Calculated properties

HfNbN2 (P-6m2, no. 187), (11-20) slab, 9.1-Å-thick slab | PBEsol | N(E) within ~0.2 eV of E_F: 0.505 states/eV per atom
SrCaAu4O8 (I-4) | WC | conduction-band effective mass: 2.10 m₀
HfTiSiGe (P1, no. 1), neutral hafnium vacancy defect (next to 3 Ge and 4 Si), 32 atoms per supercell | r²SCAN+SOC | N(E) within ~0.4 eV of E_F: 0.421 states/eV per atom
Cd2Zn8Te3S3Se4 (Pm, no. 6) | LDA | E_f: -0.6 eV atom⁻¹
cubic GaN, (110) slab, 9.5-Å-thick slab | HSE06@PBE | EA: 3.8 eV; vs expt.: GaN (wurtzite, P63mc): electron affinity = 4.1 eV (298 K)
AgNO2 (Imm2, no. 44), 2D form, 3 ML | HSE06@PBE | calculated VBM–CBM gap: 2.1 eV
ordered Cd0.5Zn0.5Te (P1, no. 1), neutral copper interstitial defect, 32-site supercell, all Δμ = 0 relative to the elemental phases | PET-MAD-S 1.6+D3(BJ) (machine-learned potential) | energy of formation: 1.4 eV
rock-salt SnTe, neutral tin-on-tellurium antisite, 32 atoms per supercell | PBE0 | maximum local spin moment: 0.268 μB
GaAlAs2 (P3m1), (11-20) surface, 10.0 Å film | PBEsol | mean nearest-neighbour distance: 2.440 Å | z_max − z_min of the slab's atomic positions: 8.440 Å | shortest interatomic distance: 2.405 Å
ordered Sn0.375Ge0.625 (P3m1, no. 156), neutral tin-on-germanium antisite (site 3 of 5), 32 atoms per supercell | PBE | average displacement of first-nearest-neighbor atoms away from the defect site: 0.114 Å | maximum host-atom displacement Δr_max: 0.176 Å
BiTeI (P63mc, no. 186) | PBE+D3(BJ) | reciprocal of the direction-averaged inverse hole effective mass: 0.648 m₀
Ni3Fe (Pmmn, no. 59), (100) slab, 8.1-Å-thick slab | PBE | magnetic moment: 1.2 μB per atom
Ba2PbO4 (Pbam, no. 55) | PBEsol (remark: doubtful: it includes the strain energy of another functional's geometry) | E_f: -2.0 eV atom⁻¹
ordered TiSi0.5Ge0.5 (Pmmm, no. 47), -1.2% biaxial strain in the (100) plane, indexed on the ordered cell | r²SCAN+D3(BJ) | N(E) within ~0.4 eV of E_F: 0.555 states/eV per atom
HfSnO4 (I41/amd), (101) surface, 9.7 Å film | vdW-DF-cx (remark: doubtful: it includes the strain energy of another functional's geometry) | γ_surf: 1.2 J m⁻²
PtCu2 (P21/m, no. 11), (001) slab, 12.8-Å-thick slab | LDA | N(E) within ~0.2 eV of E_F: 0.460 states/eV per atom
Si11C (Cm, no. 8), neutral oxygen interstitial defect, 36 atoms per supercell | GFN1-xTB (tight binding) | N(E) within ~0.4 eV of E_F: 0.105 states/eV per atom
ordered GaP0.2As0.8 (Cm, no. 8), neutral arsenic vacancy defect (site 1 of 4), 30 atoms per supercell | r2SCAN | average displacement of first-nearest-neighbor atoms away from the defect site: -0.237 Å | maximum host-atom displacement Δr_max: 0.327 Å
Mg3H2Cl4, (100) film, about 7 Å thick (on the ordered crystal's own axes), with I for the outermost Cl | HSE06@PBE | calculated VBM–CBM gap: 3.4 eV
SnSi2CGe2 (Imm2, no. 44) | PET-OMAD-S (machine-learned potential) | E_f: 0.3 eV atom⁻¹
PbSi4Ge5 (I-4m2, no. 119) | PET-OMat-S (machine-learned potential) | average volume per atom: 24 Å³ per atom
Ba2CaWO6 (I4/m), neutral Li interstitial, 30-atom cell, from the pure elements | r2SCAN (remark: doubtful: it includes the strain energy of another functional's geometry) | energy of formation: 1.4 eV
PtSb2 (P-3m1) | PET-OMAD-S (machine-learned potential) | average volume per atom: 23 Å³ per atom; vs expt.: PtSb2 (Pa-3): volume = 22.28 Å³/atom (diffraction)
ordered Mg0.25Zn0.75O (R3m, no. 160), neutral zinc vacancy defect (site 3 of 3), 32 atoms per supercell | r²SCAN0 | calculated width of the largest electronic gap close to E_F: 1.679 eV | calculated E_LUMO − E_HOMO: 1.073 eV | net magnetic moment of the simulation cell (spin only): 2 μB | maximum local spin moment: 0.533 μB; vs expt.: Mg0.25Zn0.75O (alloy, wurtzite, P63mc): band gap = 3.8 eV (film, 300 K, optical absorption)
hcp Cd, (0001) slab, 5.6-Å-thick slab | PBEsol | γ_surf: 0.4 J m⁻²; vs expt.: Cd (phase not stated): mean surface energy = 0.67 J/m² (573 K)
ordered Ga0.5Al0.5N (P4/mmm, no. 123), (110) slab, 4.1-Å-thick slab | r²SCAN+SOC | EA: 3.0 eV
Ta, (111)-oriented slab, ~10 Å thick, outermost Ta replaced by Nb | PBE | N(E) within ~0.2 eV of E_F: 1.214 states/eV per atom
SrPbZrNbO6 (P2/m) | revTPSS (remark: doubtful: it includes the strain energy of another functional's geometry) | E_f: -2.6 eV atom⁻¹
Ga4Al2P5As (Cm, no. 8) | SevenNet-0 (machine-learned potential) | E_f: -0.5 eV atom⁻¹
ilmenite-type CdTiO3, (10-11) slab, 13.0-Å-thick slab | PBEsol | γ_surf: 1.1 J m⁻²
HfZrSe2Te2 (Cm, no. 8), 2D form, 1-layer | PBE+D3(BJ) | N(E) within ~0.2 eV of E_F: 0.209 states/eV per atom
Tl3Cl2I (P-6m2, no. 187), (11-20) slab, 9.2-Å-thick slab | PBE | EA: 2.7 eV